According to DFT (r2SCAN), hexagonal-diamond Ge ((0001) biaxial strain, ε∥ = +1.5%, ε⊥ = 0) (remark: doubtful; without LO-TO splitting) has a maximum zone-center phonon frequency (no LO-TO splitting) of 293 cm^-1. Experimentally, unstrained Ge (4-layer polytype, P63/mmc) has a highest zone-centre phonon of 299 cm⁻¹ (powder, Raman).
According to MACE-MPA-0 (machine-learned potential), Ti₂CoAl (P4/mmm, #123) (remark: without LO-TO splitting) has a maximum zone-center phonon frequency (no LO-TO splitting) of 391 cm^-1.
At the BLYP level, MgSnN₂ (R3m, #160) (remark: without LO-TO splitting) shows a maximum zone-center phonon frequency (no LO-TO splitting) of 601 cm^-1.
At the PET-OMat-S (machine-learned potential) level, HfVN₂ (P-6m2, #187) (+2.4% biaxial strain parallel to (0001)) (remark: without LO-TO splitting) shows a maximum zone-center phonon frequency (no LO-TO splitting) of 660 cm^-1.